First-principles data

Crystal  Symmetry  Case  expt.  Method  Remark  Result
Yb2CdS4  Fd-3m  -  a = 11.072 Å (diffraction)  vdW-DF-cx  -  cell length a 11.049 Å
BiTaO4  Pnna  -  -  r2SCAN  of the electrons alone, at long wavelengths  refractive index 2.31; birefringence 0.0633
BaZnOS  Cmcm  at the r2SCAN geometry  band gap 3.9 eV (powder, diffuse reflectance)  evGW0  -  computed band gap 4.2 eV
LuNi  Pnma  -  -  PBE+D3  -  cell length a 6.810 Å; b lattice parameter 4.044 Å; cell length c 5.275 Å
TlTaS3  Pnma  -  band gap 0.78 eV (chain structure of edge-sharing double octahedra, powder, optical measurement)  B3LYP  -  computed band gap 2.0 eV
Ni31Si12  P321  -  -  RPBE  -  magnetic moment 0.0 μB per atom
HfAu3  Pmmn  -  -  r2SCAN  -  atomisation energy per atom 4.66 eV per atom
ScSI  Pmmn  -  -  optB86b-vdW  -  cell length a 3.885 Å; b lattice parameter 5.070 Å; cell length c 8.865 Å